Simulation summary

SevenNet-0 (machine-learned potential) run on rhombohedral Al8AsP3Sb4 in R3m, [11-20] axis strained uniaxially by +2% finished: cell volume per atom = 25.4 Å^3/atom
DFT (PBEsol) run on orthorhombic Cd4STe3 in Pmm2, at the lattice parameters of Hg4STe3 finished: compression modulus = 42 GPa
PET-OMat-S (machine-learned potential) run on tetragonal Ni2BaP2 in I4/mmm, (001) biaxial strain, ε_∥ = +2%, ε_⊥ = 0 finished: elastic strain energy = 7.428 meV atom⁻¹, average in-plane normal stress (+ tensile, − compressive) = 3.112 GPa
DFT (PBE) run on tetragonal Hf2CaPbO6 in P4/mmm finished: cell volume per atom = 14.2 Å^3/atom
revTPSS run on cubic PbTiO3 in Pm-3m finished: lowest zone-center optical phonon frequency (negative if imaginary) = -89.65 cm^-1
SCAN run on monoclinic AuB3Sb3 in Pm finished: calculated VBM–CBM gap = 0.00 eV
DFT (PBE) run on trigonal InScGaN3 in P3m1 finished: lowest zone-center optical phonon frequency (negative if imaginary) = 102.2 cm^-1, mean high-frequency relative permittivity = 9.737, isotropically averaged refractive index n(λ → ∞) = 3.120
WC run on tetragonal WCaBa2O6 in I4/m, under biaxial strain of +2.4% in the (110) plane finished: electron effective mass = 0.86 mₑ
rev-vdW-DF2 run on tetragonal PbMgO2 in P4mm finished: ρ_calc = 6.248 g/cc, nearest-neighbor distance averaged over all atoms = 2.104 Å, lattice parameter along the a axis = 3.993 Å, mean distance d_avg of the 4 nearest atoms from the Pb site = 2.344 Å
PET-OMat-S (machine-learned potential) run on wurtzite MgO in P6_3mc finished: cell volume per atom = 12.2 Å^3/atom; vs measured: MgO (Fm-3m): volume 9.34 Å³/atom (300 K, diffraction)
SevenNet-0 (machine-learned potential) run on rhombohedral MgSr3Si8 in R32 (remark: doubtful: it relaxed to a cell whose proportions differ from the given one's by over 8%) finished: cell volume per atom = 22.5 Å^3/atom
DFT (PBE) run on orthorhombic VNF in Cmmm (remark: not the ground state; doubtful: it includes the strain energy of another functional's geometry) finished: E_f = -1.58 eV per atom
DFT (PBEsol) run on orthorhombic CoFe4 in Fmmm finished: cell volume per atom = 10.9 Å^3/atom
PET-OMat-S (machine-learned potential) run on cubic InN, [110] axis strained uniaxially by -1.5% finished: cell volume per atom = 16.0 Å^3/atom; vs measured: unstrained InN (P63mc): volume 15.39 Å³/atom (diffraction)
DFT (PBE) run on monoclinic GaIn3P2As2 in Cm finished: cell volume per atom = 26.5 Å^3/atom
PBE+D3 run on MgGeSn2N4 in C2, +1.5% shear strain between [001] and [010] (remark: doubtful: the cell isn't fully relaxed) finished: electron effective mass = 0.49 mₑ
DFT (PBEsol) run on rhombohedral TiW3ZrC5 in R3m, (0001) biaxial strain, ε_∥ = +2.4%, ε_⊥ = 0 finished: density of states within about 0.2 eV of the Fermi energy = 0.423 states/eV per atom, average in-plane normal stress (+ tensile, − compressive) = 15.94 GPa
PET-OMat-S (machine-learned potential) run on orthorhombic SiGe in Pmma, under biaxial strain of -1% in the (001) plane finished: elastic strain energy = 1.882 meV atom⁻¹, average in-plane normal stress (+ tensile, − compressive) = -1.381 GPa
revPBE run on rock-salt TaC in Fm-3m finished: density of states within about 0.2 eV of the Fermi energy = 0.325 states/eV per atom, mean Fermi velocity ⟨v_F⟩ = 9.349 10⁵ m/s
r2SCAN meta-GGA run on hexagonal CO2 in P6_222 (remark: without LO-TO splitting) finished: highest-frequency Γ mode without LO–TO splitting = 1261 cm^-1; vs measured: CO2 (alpha-CO2 (cubic), Pa-3): highest zone-centre phonon 2344 cm⁻¹ (film, 65 K, infrared transmission spectroscopy)
LDA (VWN) run on BN, 2D sheet finished: calculated VBM–CBM gap = 4.56 eV
PBE+D3(BJ) run on trigonal Ga4Se3S in P3m1, under biaxial strain of -2.4% in the (0001) plane (remark: without LO-TO splitting) finished: highest-frequency Γ mode without LO–TO splitting = 340 cm^-1; vs measured: unstrained Ga4Se3S (alloy, P-6m2): highest zone-centre phonon 324.9 cm⁻¹ (300 K, Raman scattering)
HSE06@PBE run on monoclinic Al3GaAsSb3 in Cm finished: calculated lowest direct bandgap = 1.055 eV
r2SCAN meta-GGA run on Ag2Se in Pn-3m (remark: without LO-TO splitting) finished: highest-frequency Γ mode without LO–TO splitting = 265 cm^-1
DFT-LDA run on orthorhombic AlGaCaTe4 in I222 (remark: doubtful: it includes the strain energy of another functional's geometry) finished: E_f = -0.68 eV per atom
HSE06 hybrid DFT run on monoclinic Ge2BiSbTe5 in Cm, under biaxial strain of -1.5% in the (001) plane finished: calculated VBM–CBM gap = 0.32 eV
r²SCAN+rVV10 run on trigonal ReMoSSe3 in P3m1 (remark: doubtful: it includes the strain energy of another functional's geometry) finished: E_f = -0.49 eV per atom
r2SCAN meta-GGA run on orthorhombic PtMoWSi3 in Amm2 finished: E_f = -0.04 eV per atom
DFT (PBEsol) run on tetragonal CrBaSb2 in I4/mmm, [001] axis strained uniaxially by -0.8% finished: strain averaged over the two transverse directions = 0.309 %
DFT (PBE) run on delafossite NiAgO2 in R-3m, [11-20] axis strained uniaxially by -2.4% finished: lattice parameter along the a axis = 2.984 Å, unit-cell edge length c = 18.55 Å, ρ_calc = 7.068 g/cc, nearest-neighbor distance averaged over all atoms = 1.978 Å, shortest Ni–X distance (X in the first shell) = 1.931 Å, d_max from Ni to its first coordination shell = 2.028 Å; vs measured: unstrained NiAgO2 (R-3m): a = 2.939, c = 18.37 Å (diffraction)
r2SCAN meta-GGA run on orthorhombic Mo2HfZrSi4 in Pmm2 finished: ρ_calc = 7.274 g/cc, nearest-neighbor distance averaged over all atoms = 2.560 Å, lattice parameter along the a axis = 3.562 Å, b = 7.311 Å, unit-cell edge length c = 5.032 Å, mean distance d_avg of the 4 nearest atoms from the Hf site = 2.708 Å
DFT (PBE) run on orthorhombic Ir4Cr2Ba2Ge3 in Cmcm finished: E_f = -0.14 eV per atom